compound & space group & case & experimental value & functional & remark & result \\
\hline
KLaSe$_{6}$Zr$_{2}$ & P4/mmm, No. 123 & at 1.5 GPa & - & HSE & doubtful: the step to a band edge, which was taken from another method's bands, may not hold here & calculated smallest direct gap 0.842 eV \\
CaFeO$_{6}$Si$_{2}$ & C2/c, No. 15 & - & a = 9.845, b = 9.029, c = 5.245 Å (single crystal, 298 K, single-crystal X-ray diffraction, on the paper's own axes) & PBE+U & - & unit-cell parameter a 9.961 Å; lattice parameter b 9.150 Å; unit-cell parameter c 5.331 Å; lattice angle β of the conventional cell 105.2 degrees \\
InGa2P3 & I-4m2 & on the lattice of InGa2As3 & - & PET-OMat-S (machine-learned potential) & - & Hill-averaged shear modulus G$_{H}$ 35.61 GPa; Young's modulus (Voigt–Reuss–Hill average) 79.94 GPa; elastic modulus C$_{11}$ 86.35 GPa; elastic modulus C$_{12}$ 2.46 GPa; elastic modulus C$_{13}$ 17.05 GPa; elastic modulus C$_{33}$ 71.89 GPa \\
CdMoTa$_{2}$ & Fm-3m, No. 225 & - & - & r²SCAN & without LO-TO splitting & maximum zone-center phonon frequency (no LO-TO splitting) 200 cm⁻¹ \\
Li2ClI & P3m1 & - & - & PET-MAD-S 1.6 (machine-learned potential) & without LO-TO splitting & maximum zone-center phonon frequency (no LO-TO splitting) 390 cm⁻¹ \\
Ti4CoNi3Si4 & Pm & -1% biaxial strain in the (001) plane & - & GGA-PBE & - & average volume per atom 13.0 Å^3/atom \\
KMo$_{2}$O$_{6}$Y & P4/mmm, No. 123 & - & - & MACE-MPA-0 (machine-learned potential) & without LO-TO splitting & maximum zone-center phonon frequency (no LO-TO splitting) 615 cm⁻¹ \\
BSb & - & sheet, +1.2% biaxial strain in its plane & - & r²SCAN & - & calculated smallest direct gap 0.481 eV \\
ordered In$_{0.25}$Ga$_{0.25}$Al$_{0.5}$N & P-4m2, No. 115 & - & - & GGA-PBEsol & - & calculated energy gap 1.55 eV \\
MoMnN & F222 & - & - & GGA-PBE & - & total magnetic moment per atom 0.68 μ_B/atom \\
BiCuO$_{4}$Sm & I4mm, No. 107 & - & - & MACE-MPA-0 (machine-learned potential) & - & lowest optical phonon frequency at Γ (imaginary shown as negative) 80.43 cm⁻¹ \\
CO$_{6}$Si$_{2}$ & C222, No. 21 & - & - & GGA-PBEsol & - & average electron effective mass 0.54 m_e \\
CuMg$_{4}$O$_{5}$ & I4/mmm, No. 139 & - & - & PW91 & - & electronic density of states near the Fermi level (within about 0.2 eV) 0.301 states/eV per atom \\
ordered Mg$_{0.5}$Cd$_{0.5}$TiO$_{3}$ & R3, No. 146 & - & - & GGA-PBE & - & m$_{h}$* (harmonic average over directions) 1.520 m_e \\
Y5AlP6 & P-6m2 & - & - & PET-MAD-S 1.6+D3(BJ) (machine-learned potential) & - & elastic modulus C$_{44}$ 24.93 GPa; Hill-averaged Poisson ratio 0.388 \\
Cl$_{3}$CsSr & Cmcm, No. 63 & +1.5% biaxial strain in the (100) plane, other dimensions held & - & HSE06@PBE & - & calculated energy gap 6.69 eV \\